Within RPBE on rescaled r2SCAN geometries, V(Si)^0 in orthorhombic Ni1 Si1 in Pnma (μ_Si taken from the elemental phase) (remark: not checked against measurements) is found to have an E_f of 1.55 eV.
Within DFT (r2SCAN), V(Si)^0 in cubic Ni3 Si1 in Pm-3m (μ_Si taken from the elemental phase) (remark: not checked against measurements) is found to have an E_f of 3.71 eV.
Within PBEsol on rescaled r2SCAN geometries, V(N)^0 in tetragonal N1 Ti2 in P42/mnm (μ_N taken from the elemental phase) (remark: not checked against measurements) is found to have an E_f of 4.70 eV.
Within DFT (r2SCAN), V(Au)^0 in cubic Au in Fm-3m (remark: not checked against measurements) is found to have an E_f of 0.42 eV. When Au (Fm-3m) is measured, the vacancy formation energy is 0.95 eV (monovacancy).
V(Si)^0 in orthorhombic Ni2 Si1 in Pnma (μ_Si taken from the elemental phase) was studied in PBEsol on rescaled r2SCAN geometries (remark: not checked against measurements), where its E_f equals 2.38 eV.
V(Ti)^0 in hexagonal Si3 Ti5 in P63/mcm (lowest-energy Ti site, referenced to elemental Ti) was studied in RPBE on rescaled r2SCAN geometries (remark: not checked against measurements), where its E_f equals 2.66 eV.
V(Al)^0 in cubic Al2 Pt1 in Fm-3m (μ_Al taken from the elemental phase) was studied in DFT (r2SCAN) (remark: not checked against measurements), where its E_f equals 2.42 eV.
V(Pd)^0 in cubic Pd in Fm-3m was studied in r2SCAN+rVV10 on rescaled r2SCAN geometries (remark: not checked against measurements; run without spin, though r2SCAN would give the crystal moments), where its E_f equals 1.35 eV. In the lab, Pd (Fm-3m) shows a vacancy formation energy of 1.85 eV (by positron annihilation).
Within PBEsol on rescaled RPBE geometries, a neutral Ni vacancy in Ni in Fm-3m (ferromagnetic) (remark: not checked against measurements) is found to have an E_f of 1.60 eV. When Ni (Fm-3m) is measured, the vacancy formation energy is 1.74 eV.
Within RPBE on rescaled r2SCAN geometries, V(Ta)^0 in hexagonal Si2 Ta1 in P6222 (μ_Ta taken from the elemental phase) (remark: not checked against measurements) is found to have an E_f of 3.00 eV.
Within DFT (r2SCAN), Vac(C)^0 in hexagonal Al1 C1 V2 in P63/mmc (μ_C taken from the elemental phase) (remark: not checked against measurements) is found to have an E_f of 2.68 eV.
Within PBEsol on rescaled r2SCAN geometries, V(Al)^0 in hexagonal Al1 C1 Ta2 in P63/mmc (μ_Al taken from the elemental phase) (remark: not checked against measurements) is found to have an E_f of 3.00 eV.
Within RPBE on rescaled r2SCAN geometries, V(Sc)^0 in cubic Al1 Sc1 in Pm-3m (μ_Sc taken from the elemental phase) (remark: not checked against measurements) is found to have an E_f of 1.06 eV.
V(Zr)^0 in cubic C1 Zr1 in Fm-3m (reconstructed, host C atoms displaced from their lattice sites, Zr chemical potential referenced to elemental Zr) was studied in DFT (r2SCAN) (remark: not checked against measurements), where its E_f equals 8.07 eV.
Within r2SCAN+rVV10 on rescaled r2SCAN geometries, V(O)^0 in tetragonal Ir1 O2 in P42/mnm (μ_O taken from the elemental phase) (remark: not checked against measurements) is found to have an E_f of 3.71 eV.
Within RPBE on rescaled r2SCAN geometries, V(Ni)^0 in cubic Al1 Ni3 in Pm-3m (μ_Ni taken from the elemental phase) (remark: not checked against measurements; run without spin, though r2SCAN would give the crystal moments) is found to have an E_f of 1.50 eV.
Within r2SCAN on rescaled RPBE geometries, V(Fe)^0 in cubic Fe in Im-3m (ferromagnetically ordered) (remark: not checked against measurements; this functional tends to overestimate metals' moments) is found to have an E_f of 2.07 eV. Measurements on Fe (Im-3m) find a vacancy formation energy of 154 kJ/mol.
Within DFT (r2SCAN), V(W)^0 in cubic N1 W1 in Pm-3m (μ_W taken from the elemental phase) (remark: not checked against measurements) is found to have an E_f of 4.09 eV.
Within PBEsol on rescaled r2SCAN geometries, V(Si)^0 in orthorhombic Ir1 Si1 in Pnma (μ_Si taken from the elemental phase) (remark: not checked against measurements) is found to have an E_f of 3.63 eV.
Within r2SCAN+rVV10 on rescaled r2SCAN geometries, V(Nb)^0 in cubic C1 Nb1 in Fm-3m (μ_Nb taken from the elemental phase) (remark: not checked against measurements; the defect's cell may have distorted, which slightly raises its energy) is found to have an E_f of 4.71 eV.
A neutral Ti vacancy in TiC in Fm-3m (reconstructed, with host C displaced off the lattice sites, removed Ti referred to the pure element) was studied in RPBE on rescaled r2SCAN geometries (remark: not checked against measurements), where its E_f equals 5.32 eV.
V(Au)^0 in cubic Al2 Au1 in Fm-3m (μ_Au taken from the elemental phase) was studied in PBEsol on rescaled r2SCAN geometries (remark: not checked against measurements), where its E_f equals 2.85 eV.
A neutral C vacancy in MoC in P-6m2 (removed C referred to the pure element) was studied in r2SCAN+rVV10 on rescaled r2SCAN geometries (remark: not checked against measurements), where its E_f equals 2.13 eV.
Within r2SCAN+rVV10 on rescaled r2SCAN geometries, V(Ta)^0 in hexagonal B2 Ta1 in P6/mmm (μ_Ta taken from the elemental phase) (remark: not checked against measurements; the real crystal is probably full of vacancies, unlike this ideal one) is found to have an E_f of 0.21 eV.